DFT (r2SCAN) run on ordered Zn0.5Cd0.5As2 (F222, no. 22), 1 + 1 superlattice finished: isotropic shear modulus μ (Hill approximation) = 27.14 GPa, VRH-averaged elastic modulus E = 68.82 GPa, maximum phonon frequency at Γ (simulation cell) = 262.5 cm⁻¹, polycrystalline Poisson's ratio ν (Hill average) = 0.268, longitudinal sound speed in the polycrystalline material = 3.886 km s⁻¹, transverse sound velocity v_t of the polycrystalline aggregate = 2.187 km s⁻¹
PET-MAD-S 1.6 (machine-learned potential) run on HfLi2Ag2Hg (Cm) (remark: doubtful: it relaxed to a cell whose proportions differ from the given one's by over 8%) finished: isotropic shear modulus μ (Hill approximation) = 18.12 GPa, VRH-averaged elastic modulus E = 48.94 GPa, maximum phonon frequency at Γ (simulation cell) = 342.4 cm⁻¹, polycrystalline Poisson's ratio ν (Hill average) = 0.351, longitudinal sound speed in the polycrystalline material = 2.899 km s⁻¹, transverse sound velocity v_t of the polycrystalline aggregate = 1.390 km s⁻¹
DFT (r2SCAN) run on wurtzite magnesium monoxide (P6_3mc, no. 186) finished: isotropic shear modulus μ (Hill approximation) = 47.55 GPa, VRH-averaged elastic modulus E = 126.1 GPa, C11 = 203.8 GPa, C12 = 104.4 GPa, C13 = 99.37 GPa, C33 = 121.8 GPa; vs experiment: MgO (Fm-3m): shear modulus 130.2 GPa (experimental value quoted from Sinogeikin and Bass), Young's modulus 305 GPa (ceramic)
PET-OMat-S (machine-learned potential) run on Cu3Ni3C2 (R-3), 2 + 2 superlattice finished: isotropic shear modulus μ (Hill approximation) = 49.46 GPa, VRH-averaged elastic modulus E = 133.3 GPa, polycrystalline Poisson's ratio ν (Hill average) = 0.348, longitudinal sound speed in the polycrystalline material = 5.223 km s⁻¹, transverse sound velocity v_t of the polycrystalline aggregate = 2.523 km s⁻¹, Debye temperature from elastic constants = 386.3 K
PET-OMat-S (machine-learned potential) run on vanadium cobalt nickel silicide V2CoNiSi2 (P-3m1, no. 164), 2 + 2 superlattice finished: isotropic shear modulus μ (Hill approximation) = 73.09 GPa, VRH-averaged elastic modulus E = 194.0 GPa, polycrystalline Poisson's ratio ν (Hill average) = 0.327, longitudinal sound speed in the polycrystalline material = 6.686 km s⁻¹, transverse sound velocity v_t of the polycrystalline aggregate = 3.389 km s⁻¹, Debye temperature from elastic constants = 494.1 K
PET-MAD-S 1.6 (machine-learned potential) run on ordered Sc2ZnSe0.5S0.5 (Amm2, no. 38), 1 + 1 superlattice finished: isotropic shear modulus μ (Hill approximation) = 43.07 GPa, VRH-averaged elastic modulus E = 109.0 GPa, maximum phonon frequency at Γ (simulation cell) = 304.2 cm⁻¹, polycrystalline Poisson's ratio ν (Hill average) = 0.265, longitudinal sound speed in the polycrystalline material = 5.453 km s⁻¹, transverse sound velocity v_t of the polycrystalline aggregate = 3.082 km s⁻¹
SevenNet-0 (machine-learned potential) run on ordered Ba0.5Ca0.5Ag2 (Pmmm, no. 47), 1 + 1 superlattice finished: isotropic shear modulus μ (Hill approximation) = 13.18 GPa, VRH-averaged elastic modulus E = 35.63 GPa, polycrystalline Poisson's ratio ν (Hill average) = 0.351, longitudinal sound speed in the polycrystalline material = 3.054 km s⁻¹, transverse sound velocity v_t of the polycrystalline aggregate = 1.462 km s⁻¹, Debye temperature from elastic constants = 162.5 K
DFT (LDA) run on TaFe2Ni2Zn intermetallic (Imm2, no. 44), 1 + 1 superlattice (remark: doubtful) finished: isotropic shear modulus μ (Hill approximation) = 101.0 GPa, VRH-averaged elastic modulus E = 268.1 GPa, maximum phonon frequency at Γ (simulation cell) = 438.8 cm⁻¹, polycrystalline Poisson's ratio ν (Hill average) = 0.327, longitudinal sound speed in the polycrystalline material = 5.855 km s⁻¹, transverse sound velocity v_t of the polycrystalline aggregate = 2.970 km s⁻¹
PET-OMat-S (machine-learned potential) run on La2CoNiCu2Si4 (P4mm), 1 + 1 superlattice finished: isotropic shear modulus μ (Hill approximation) = 57.44 GPa, VRH-averaged elastic modulus E = 147.2 GPa, maximum phonon frequency at Γ (simulation cell) = 315.4 cm⁻¹, polycrystalline Poisson's ratio ν (Hill average) = 0.282, longitudinal sound speed in the polycrystalline material = 5.453 km s⁻¹, transverse sound velocity v_t of the polycrystalline aggregate = 3.007 km s⁻¹
MACE-MPA-0 (machine-learned potential) run on TiTaCo intermetallic (Fmmm, no. 69) finished: isotropic shear modulus μ (Hill approximation) = 47.55 GPa, VRH-averaged elastic modulus E = 130.4 GPa, maximum phonon frequency at Γ (simulation cell) = 212.9 cm⁻¹, polycrystalline Poisson's ratio ν (Hill average) = 0.371, longitudinal sound speed in the polycrystalline material = 4.708 km s⁻¹, transverse sound velocity v_t of the polycrystalline aggregate = 2.129 km s⁻¹
PET-OMat-S (machine-learned potential) run on nickel tin antimonide Ni6SnSb (R-3m, no. 166), 2 + 2 superlattice finished: isotropic shear modulus μ (Hill approximation) = 72.07 GPa, VRH-averaged elastic modulus E = 189.0 GPa, polycrystalline Poisson's ratio ν (Hill average) = 0.311, longitudinal sound speed in the polycrystalline material = 5.248 km s⁻¹, transverse sound velocity v_t of the polycrystalline aggregate = 2.747 km s⁻¹, Debye temperature from elastic constants = 390.3 K
PET-OMat-S (machine-learned potential) run on SrCaPd2Ga intermetallic (C2, no. 5), 1 + 1 superlattice finished: isotropic shear modulus μ (Hill approximation) = 20.86 GPa, VRH-averaged elastic modulus E = 55.12 GPa, maximum phonon frequency at Γ (simulation cell) = 216.9 cm⁻¹, polycrystalline Poisson's ratio ν (Hill average) = 0.321, longitudinal sound speed in the polycrystalline material = 3.696 km s⁻¹, transverse sound velocity v_t of the polycrystalline aggregate = 1.898 km s⁻¹
PET-OMAD-S (machine-learned potential) run on MoAsP (Pca21), 2 + 2 superlattice finished: isotropic shear modulus μ (Hill approximation) = 99.78 GPa, VRH-averaged elastic modulus E = 248.9 GPa, polycrystalline Poisson's ratio ν (Hill average) = 0.247, longitudinal sound speed in the polycrystalline material = 6.431 km s⁻¹, transverse sound velocity v_t of the polycrystalline aggregate = 3.726 km s⁻¹, Debye temperature from elastic constants = 493.3 K
SevenNet-l3i5 (machine-learned potential) run on NbCuNi (Imma), 1 + 1 superlattice finished: isotropic shear modulus μ (Hill approximation) = 63.82 GPa, VRH-averaged elastic modulus E = 171.6 GPa, maximum phonon frequency at Γ (simulation cell) = 386.2 cm⁻¹, polycrystalline Poisson's ratio ν (Hill average) = 0.344, longitudinal sound speed in the polycrystalline material = 5.513 km s⁻¹, transverse sound velocity v_t of the polycrystalline aggregate = 2.688 km s⁻¹
PET-MAD-S 1.6 (machine-learned potential) run on WRu3Al2 intermetallic (Cmmm, no. 65) finished: isotropic shear modulus μ (Hill approximation) = 117.6 GPa, VRH-averaged elastic modulus E = 298.9 GPa, maximum phonon frequency at Γ (simulation cell) = 332.5 cm⁻¹, polycrystalline Poisson's ratio ν (Hill average) = 0.271, longitudinal sound speed in the polycrystalline material = 5.887 km s⁻¹, transverse sound velocity v_t of the polycrystalline aggregate = 3.300 km s⁻¹
PET-OMAD-S+D3(BJ) (machine-learned potential) run on ordered MgSn0.5Si0.5N2 (Cm, no. 8), 1 + 1 superlattice finished: isotropic shear modulus μ (Hill approximation) = 70.24 GPa, VRH-averaged elastic modulus E = 182.1 GPa, maximum phonon frequency at Γ (simulation cell) = 900.9 cm⁻¹, polycrystalline Poisson's ratio ν (Hill average) = 0.296, longitudinal sound speed in the polycrystalline material = 7.505 km s⁻¹, transverse sound velocity v_t of the polycrystalline aggregate = 4.037 km s⁻¹
EAM (force field) run on AgCu2 intermetallic (Cmcm, no. 63) (remark: doubtful: it relaxed to a cell whose proportions differ from the given one's by over 8%) finished: isotropic shear modulus μ (Hill approximation) = 22.28 GPa, VRH-averaged elastic modulus E = 62.91 GPa, maximum phonon frequency at Γ (simulation cell) = 214.2 cm⁻¹, polycrystalline Poisson's ratio ν (Hill average) = 0.412, longitudinal sound speed in the polycrystalline material = 4.003 km s⁻¹, transverse sound velocity v_t of the polycrystalline aggregate = 1.549 km s⁻¹
SevenNet-0 (machine-learned potential) run on Ca2PN3 (Cmc2_1, no. 36) finished: isotropic shear modulus μ (Hill approximation) = 50.61 GPa, VRH-averaged elastic modulus E = 132.8 GPa, maximum phonon frequency at Γ (simulation cell) = 928.6 cm⁻¹, polycrystalline Poisson's ratio ν (Hill average) = 0.312, longitudinal sound speed in the polycrystalline material = 7.825 km s⁻¹, transverse sound velocity v_t of the polycrystalline aggregate = 4.088 km s⁻¹
DFT-PBEsol run on ordered Sc0.5Al0.25Ga0.25N (Pm, no. 6), 1 + 1 superlattice finished: isotropic shear modulus μ (Hill approximation) = 47.73 GPa, VRH-averaged elastic modulus E = 129.4 GPa, maximum phonon frequency at Γ (simulation cell) = 704.0 cm⁻¹, median of the energy distribution of optical transitions = 6.129 eV, polycrystalline Poisson's ratio ν (Hill average) = 0.355, longitudinal sound speed in the polycrystalline material = 7.218 km s⁻¹
MACE-MPA-0 (machine-learned potential) run on GdTi2Ir2 (I4/mmm) finished: isotropic shear modulus μ (Hill approximation) = 35.35 GPa, VRH-averaged elastic modulus E = 97.55 GPa, C11 = 176.5 GPa, C12 = 110.3 GPa, C13 = 115.0 GPa, C33 = 183.3 GPa
MACE-MPA-0 (machine-learned potential) run on NbCu2Al intermetallic (P4/mmm, no. 123) finished: isotropic shear modulus μ (Hill approximation) = 61.07 GPa, VRH-averaged elastic modulus E = 160.6 GPa, C11 = 195.8 GPa, C12 = 106.0 GPa, C13 = 127.7 GPa, C33 = 184.7 GPa
MACE-MPA-0 (machine-learned potential) run on Sc3TiPt2 intermetallic (P4/mmm, no. 123) finished: isotropic shear modulus μ (Hill approximation) = 36.84 GPa, VRH-averaged elastic modulus E = 99.27 GPa, C11 = 143.2 GPa, C12 = 95.18 GPa, C13 = 91.83 GPa, C33 = 133.0 GPa
PET-OMat-S (machine-learned potential) run on cubic ceric oxide finished: isotropic shear modulus μ (Hill approximation) = 70.93 GPa, VRH-averaged elastic modulus E = 187.3 GPa, C11 = 334.8 GPa, C12 = 93.36 GPa, C44 = 48.95 GPa, polycrystalline Poisson's ratio ν (Hill average) = 0.320; vs experiment: shear modulus 82.7 GPa (cubic fluorite, ceramic, ultrasonic shear sound speed and XRD density), Young's modulus 249 GPa (fluorite, polycrystal, 298 K), C11 403 GPa (Brillouin scattering), C12 105 GPa (Brillouin scattering), C44 60 GPa (fluorite, single crystal, 298 K), Poisson's ratio 0.3 (fluorite)
rev-vdW-DF2 run on orthorhombic SiS2 (Ibam) (remark: doubtful: it relaxed to a cell whose proportions differ from the given one's by over 8%) finished: isotropic shear modulus μ (Hill approximation) = 7.71 GPa, VRH-averaged elastic modulus E = 20.12 GPa, polycrystalline Poisson's ratio ν (Hill average) = 0.305
MACE-MPA-0 (machine-learned potential) run on Co3Ni3Cu2 intermetallic (Pmm2, no. 25), 1 + 1 superlattice finished: isotropic shear modulus μ (Hill approximation) = 81.90 GPa, VRH-averaged elastic modulus E = 213.9 GPa, polycrystalline Poisson's ratio ν (Hill average) = 0.306, longitudinal sound speed in the polycrystalline material = 5.726 km s⁻¹, transverse sound velocity v_t of the polycrystalline aggregate = 3.028 km s⁻¹, Debye temperature from elastic constants = 451.0 K
PET-OMat-S (machine-learned potential) run on Zr6Al2BC (R-3m, no. 166), 2 + 2 superlattice finished: isotropic shear modulus μ (Hill approximation) = 78.95 GPa, VRH-averaged elastic modulus E = 195.3 GPa, polycrystalline Poisson's ratio ν (Hill average) = 0.237, longitudinal sound speed in the polycrystalline material = 6.492 km s⁻¹, transverse sound velocity v_t of the polycrystalline aggregate = 3.811 km s⁻¹, Debye temperature from elastic constants = 470.8 K
PET-OMat-S (machine-learned potential) run on ordered MgGe0.5Si0.5N2 (I-4, no. 82) finished: isotropic shear modulus μ (Hill approximation) = 87.90 GPa, VRH-averaged elastic modulus E = 221.8 GPa, C11 = 265.7 GPa, C12 = 87.25 GPa, C13 = 131.5 GPa, C33 = 176.1 GPa
MACE-MPA-0 (machine-learned potential) run on Zr2Ti2IrCu intermetallic (P4/mmm, no. 123), 1 + 1 superlattice finished: isotropic shear modulus μ (Hill approximation) = 47.32 GPa, VRH-averaged elastic modulus E = 127.7 GPa, C11 = 187.2 GPa, C12 = 105.0 GPa, C13 = 124.9 GPa, C33 = 192.3 GPa
MACE-MPA-0 (machine-learned potential) run on ordered CoVSe1.5S1.5 (Pm, no. 6), 1 + 1 superlattice finished: isotropic shear modulus μ (Hill approximation) = 37.22 GPa, VRH-averaged elastic modulus E = 93.51 GPa, maximum phonon frequency at Γ (simulation cell) = 336.2 cm⁻¹, polycrystalline Poisson's ratio ν (Hill average) = 0.256, longitudinal sound speed in the polycrystalline material = 4.572 km s⁻¹, transverse sound velocity v_t of the polycrystalline aggregate = 2.617 km s⁻¹
vdW-DF3-opt1 run on Ca2ZrSiO6 (P4/mmm), 1 + 1 superlattice finished: isotropic shear modulus μ (Hill approximation) = 104.6 GPa, VRH-averaged elastic modulus E = 262.9 GPa, polycrystalline Poisson's ratio ν (Hill average) = 0.256, longitudinal sound speed in the polycrystalline material = 8.723 km s⁻¹, transverse sound velocity v_t of the polycrystalline aggregate = 4.995 km s⁻¹, Debye temperature from elastic constants = 727.8 K
PET-OMat-S+D3(BJ) (machine-learned potential) run on beryllium aluminum gallium telluride BeAlGaTe4 (P1, no. 1), 2 + 2 superlattice finished: isotropic shear modulus μ (Hill approximation) = 26.15 GPa, VRH-averaged elastic modulus E = 64.27 GPa, polycrystalline Poisson's ratio ν (Hill average) = 0.229, longitudinal sound speed in the polycrystalline material = 3.768 km s⁻¹, transverse sound velocity v_t of the polycrystalline aggregate = 2.234 km s⁻¹, Debye temperature from elastic constants = 242.9 K
SevenNet-l3i5 (machine-learned potential) run on CuAgAlFeS4 (P2, no. 3), 2 + 2 superlattice (remark: not the ground state) finished: isotropic shear modulus μ (Hill approximation) = 17.83 GPa, VRH-averaged elastic modulus E = 48.84 GPa, polycrystalline Poisson's ratio ν (Hill average) = 0.370, longitudinal sound speed in the polycrystalline material = 4.683 km s⁻¹, transverse sound velocity v_t of the polycrystalline aggregate = 2.130 km s⁻¹, Debye temperature from elastic constants = 262.5 K